{"compound": "titanite (TiCaSiO5)", "space_group": "#15", "experiment": "TiCaSiO5 (P21/c): static permittivity 45 (298 K, at 1 MHz)", "method": "r2SCAN", "static k value": 74.5}
{"compound": "cubic Sc2O3", "space_group": "Ia-3", "experiment": "static permittivity 14", "method": "r2SCAN", "static k value": 15.6}
{"compound": "zinc iridium telluride ZnIr2Te4", "space_group": "#227", "method": "r2SCAN+rVV10", "static k value": 15.7}
{"compound": "sodium radium fluoride NaRaF3", "space_group": "#127", "method": "r2SCAN+rVV10", "static k value": 19.4}